[r2SCAN] Ag₃In [Fmmm] (remark: doubtful): density of states within about 0.4 eV of the Fermi energy = 0.316 states/eV per atom
[MACE-MPA-0 (machine-learned potential)] cubic NaO₃Cl: mean atomic volume = 15 Å³/atom; vs measured: volume = 14.12 Å³/atom (diffraction)
[HSE06+D3(BJ)] In₄Se₅S₃ [Cm] (remark: doubtful): harmonic mean of the directional hole effective masses = 0.499 m_e
[HSE06] LaRhSn₃ (100) surface [I4mm], slab thickness = 4.7 Å: work function Φ = 4.3 eV
[r2SCAN] MgZn2O3 [Pmn21], neutral Mg-on-Zn antisite (site 2 of 2), 48-atom cell: average outward movement of the atoms coordinating the defect site = -0.011 Å, maximum atomic displacement in the host lattice = 0.028 Å
[HSE06] TiNbSb (001) surface [P4/nmm], slab thickness = 17.6 Å: work function Φ = 3.8 eV
[HSE06] Hf₂NbAl (010) surface [Cmcm], slab thickness = 14.8 Å (remark: doubtful: it includes the strain energy of another functional's geometry): surface energy = 2.2 J/m^2
[vdW-DF] NbTi₅C₆ [P3̄m1]: density of states within about 0.4 eV of the Fermi energy = 0.221 states/eV per atom